{"compound": "LaAuSb2", "space_group": "P4/nmm, tetragonal", "method": "B3LYP", "length of lattice vector a [Å]": 4.498, "c [Å]": 10.997, "experiment": "a = 4.436, c = 10.432 Å (diffraction)"}
{"compound": "zinc-blende cadmium sulfide", "method": "r2SCAN+D3", "formation enthalpy [eV per atom]": -0.80, "experiment": "formation enthalpy -148 kJ/mol (give or take 0.022, at 298 K, by oxide melt solution calorimetry)"}